DFT results

formula	space group	system	method	result	experimental value
Co2HfIn	Immm, no. 71	-	DFT (r2SCAN)	atomic volume 15.0 Å3/atom	-
AgAuZr4	P4/mmm, no. 123	-	rMS-RPBEl	computed band gap E_g 0.00 eV	-
cubic calcium fluoride	-	-	PET-MAD-S 1.6 (machine-learned potential)	lattice thermal conductivity at 300 K, averaged over x, y and z 8.657 W/(m·K); average κ_L at 300 K (isotopically pure) 8.696 W/(m·K)	thermal conductivity = 9.7 W/(m K) (Kodak Irtran 3)
Cs3HO4Se	P-43m, no. 215	in the Cs3SO4H lattice	B1WC	computed band gap E_g 2.95 eV	-
Cd4Se3Te	R-3m	-	hybrid DFT (HSE06)	atomic volume 24.2 Å3/atom	-
AgGaSTe	Cc, no. 9	-	RS-DDH	computed lowest direct bandgap 1.440 eV	-
AlIn3Sb4	Amm2, no. 38	-	DFT (r2SCAN)	computed band gap E_g 0.44 eV	-
Hf2S3Se3V	P3m1, no. 156	-	rVV10	formation enthalpy -1.18 eV/atom	-
CaO6SnY2	R3, no. 146	(10-10)-plane biaxial strain: +3%	B3PW91	computed lowest direct bandgap 5.480 eV	-
aluminum oxychloride	Pmmn, no. 59	-	r²SCAN+rVV10	computed lowest direct bandgap 6.945 eV	-
CuGeSiZr	P4/nmm, no. 129	-	DFT (PBEsol)	electron-phonon resistivity at 300 K 20.5 μΩ·cm	-
HgMgSe2Te2Zn2	C2, no. 5	-	hybrid DFT (HSE06)	formation enthalpy -0.73 eV/atom	-
Br5ClRb2Ru	I4mm, no. 107	-	optB88-vdW	magnetization M 0.22 μB per atom	-
Ca2BiSb2	Immm	-	optB86b-vdW	atomic volume 30.0 Å3/atom	-
α-cristobalite germanium dioxide	-	-	hybrid DFT (HSE06)	computed band gap E_g 5.50 eV	GeO2 (rutile, P42/mnm): band gap = 4.68 eV (10 K, optical absorption)
LaYSeS	Cm	-	optB86b-vdW	electronic DOS in a window of about ±0.4 eV centered on the Fermi energy 0.489 states/eV per atom	-